Computed values

lithium ozonide (LiO₃) (space group Imm2), +3.6% shear strain between [010] and [100] by PBEsol => density of states within about 0.2 eV of the Fermi level 0.190 states/eV per atom, mean Fermi velocity 3.514 10⁵ m/s, energy relative to the unstrained cell 1.152 meV/atom, shear stress 1.087 GPa
α-tellurium(IV) oxide (space group P4₁2₁2), -2% uniaxial strain along [001] by LDA => volume 13.6 Å³ per atom [measured: unstrained TeO2 (P41212): volume 14.70 Å³/atom (diffraction)]
erbium oxide fluoride (ErOF) (space group Cmme) by r²SCAN-L => net moment 0.00 μB per atom
ordered Cd₀.₅Hg₀.₅Se (space group P4/mmm), at 1 GPa by r2SCAN => volume 23.1 Å³ per atom
Pd₅Bi (space group Cmme), +0.75% uniaxial strain along [100] by HSE06 => density of states within about 0.4 eV of the Fermi level 0.406 states/eV per atom, energy relative to the unstrained cell 0.285 meV/atom, uniaxial stress, positive in tension 0.761 GPa
RuAu7 (space group Fm-3m), on the lattice of RuIr7 by PBEsol => net moment 0.00 μB per atom
Ru₃GaC (space group Pm3̄m) by PBEsol => calculated band gap 0.00 eV
Sr₂CaCoS₆ (space group P2₁/c), no spin by r2SCAN => calculated band gap 0.00 eV
C12H8AgN5O3 (space group C2), at 1.5 GPa by r²SCAN+rVV10 => mean electron mass 1.96 electron masses
Ca4SnSiO8 (space group Cmmm), on the lattice of Ca4SiGeO8 by HSE06+BSE => refractive index at 589 nm with excitons 1.960
ordered W₀.₇₅Mo₀.₂₅S₂ (space group Imm2) by LDA => volume 17.0 Å³ per atom
Rb₄PtAs₂ (space group R3̄m), at 6 GPa by HSE06 => volume 32.1 Å³ per atom
PbTe (space group Pm-3m), at 3 GPa by PBEsol => volume 28.2 Å³ per atom [measured: PbTe (Fm-3m) at ambient pressure: volume 33.36 Å³/atom (120 K, diffraction)]
TiNi₇ (space group P6̄m2) by r2SCAN => calculated band gap 0.00 eV
C3H5NO2 (space group P-1) by rVV10 => mean electron mass 1.37 electron masses
ordered Cd₀.₅Hg₀.₅Se₀.₇₅S₀.₂₅ (space group Pm) by PBEsol => lowest optical phonon at the zone centre (negative if imaginary) 22.96 cm⁻¹, reflectance at 589 nm 28.74 %, refractive index at 589 nm 3.116, extinction coefficient at 589 nm 0.741, refractive index at 193 nm 2.205, extinction coefficient at 193 nm 1.492